Computed values

| Crystal | Symmetry | measured | Method | Remark | Cell volume per atom [Å³/atom] |
|---|---|---|---|---|---|
| MgCuAs | P3m1 | MgCuAs (P4/nmm): volume = 16.31 Å³/atom (diffraction) | r2SCAN+D3(BJ)-ATM | - | 17.4 |
| NiTaTi2 | No. 123 | - | DFT-PBEsol | doubtful: it relaxed to a cell whose proportions differ from the given one's by over 8% | 15.1 |
| Rh2Sb | No. 62 | volume = 15.89 Å³/atom (diffraction) | DFT-PBEsol | - | 15.7 |
| CdMgCa2Sr2P4 | No. 8 | - | OFR2 | - | 24.3 |
| GaAg6Au5 | No. 71 | - | DFT-r2SCAN | - | 17.3 |
| Pt2Cu5Ge | Pbam | - | DFT-r2SCAN | - | 12.9 |
| NbLaPO | No. 129 | - | DFT-r2SCAN | - | 19.0 |
| FeCrRe8Si6 | No. 121 | - | DFT-PBEsol | - | 13.0 |
| WCr2MnO8 | No. 65 | - | DFT-PBEsol | - | 10.0 |
| RhIrV6 | No. 200 | - | DFT-r2SCAN | - | 13.5 |
| LaYAu2Ge2 | Imm2 | - | PET-OMAD-S (machine-learned potential) | - | 22.0 |
| Al2Ni2Co2Zr2LuY | No. 25 | - | MACE-MPA-0 (machine-learned potential) | - | 17.1 |